Crystal; Symmetry; System; Theory; Remark; Result; observed
PbGa₂CdO₆; R-3, no. 148; under 3 GPa; GLLB-SC; doubtful; mh* (harmonic average over directions) 2.109 m0; -
BiAl₂Ni₄Sb; Pm, no. 6; -; DFT (LDA); -; "cell length a 5.226 Å; b 3.842 Å; c lattice constant 5.756 Å; crystal density 8.901 g cm⁻³; avg. NN distance rNN 2.449 Å; β (conventional cell) 90.31 °"; -
y-Y₂Si₂O₇; -; uniaxial strain ∥ [100]: +1%; DFT-PBEsol; -; "mh* (harmonic average over directions) 4.209 m0; strain energy Es 0.397 meV atom⁻¹; uniaxial tensile stress (negative in compression) 1.087 GPa"; -
BSb; -; sheet; DFT-PBE; -; computed minimum direct band gap 0.331 eV; -
CsLaNb2O7; P4/mmm; -; PET-MAD-S 1.6 (machine-learned potential); -; V/N 15.7 A^3/atom; volume 15.49 Å³/atom (296 K, diffraction)
ZrSc₂As₂Se₂; Pmmm, no. 47; -; DFT (LDA); -; maximum first-shell Sc–neighbour separation r_max 2.654 Å; -
Ga₃InSe₂S₂; P3m1, no. 156; uniaxial strain ∥ [1-100]: -3%; PBE+D3(BJ); -; average Poisson strain 0.696 %; -
BaFI; F-43m, no. 216; -; SCAN; -; computed minimum direct band gap 5.466 eV; -
AlB₃As₂P₂; Pmm2, no. 25; -; GFN1-xTB (tight binding); -; lowest optical-branch frequency at the BZ center (negative for an imaginary mode) -317.3 1/cm; -
MgCdS2; R-3m; -2.4% uniaxial strain along [11-20]; DFT-PBE; -; static dielectric constant 24.1; -
AlInSb₂; P-4m2, no. 115; -; DFT-HSE06; -; computed VBM–CBM gap 1.15 eV; -
W₂InCuO₈; P2, no. 3; -; PET-OMAD-S+D3(BJ) (machine-learned potential); -; lowest optical-branch frequency at the BZ center (negative for an imaginary mode) 85.94 1/cm; -
B1 GaAs; -; -; PBE+D3(BJ); -; incompressibility 79 GPa; GaAs (F-43m): bulk modulus 74.8 GPa (single crystal, 300 K, from single-crystal elastic constants)
cubic TiPbO₃; -; input space group Pmmm, No. 47; BLYP; -; V/N 12.8 A^3/atom; TiPbO3 (P4mm): volume 12.62 Å³/atom (298 K, diffraction)
AlBN₂; P3m1, no. 156; +1.5% equibiaxial strain in (0001); PET-OMat-S (machine-learned potential); -; "strain energy Es 6.581 meV atom⁻¹; average of the two in-plane principal stresses (tension taken as positive) 8.162 GPa"; -
PbSnAu₂Li₄; R3m, no. 160; -; PET-OMAD-S (machine-learned potential); -; lowest optical-branch frequency at the BZ center (negative for an imaginary mode) 34.82 1/cm; -